At the DFT (r2SCAN) level, Li6NiN3 (#3) shows a volume of 12 Å³/atom.

At the DFT (PBE) level, TbCoSi2 (#63) shows a volume of 16 Å³/atom. As measured, it has a volume of 16.33 Å³/atom (diffraction).